DFT results

## CdSnGe2O7 [C2], -2% uniaxial strain along [100]
r²SCAN results
cell volume per atom: 13 Å3/atom

## Re2SSeTe2 [P3m1, trigonal]
rev-vdW-DF2 results
density of states N(E) averaged over approximately E_F ± 0.2 eV: 0.748 states/eV per atom

## GaAl2PAs2 [P3m1], +1% biaxial strain in the (0001) plane
PBEsol results
remark: doubtful
static relative permittivity: 13

## CuAu-ordered AlGaN2
PBE results
softest optical mode frequency at q = 0 (negative if unstable): 249.9 cm-1
average high-frequency dielectric constant: 5.225
zero-frequency electronic refractive index (directional average): 2.286
optical anisotropy Δn (n_e − n_o): -0.004
experiment: Al0.5Ga0.5N (alloy, P63mc): electronic permittivity = 4.4 (film, in the basal plane, infrared ellipsometry)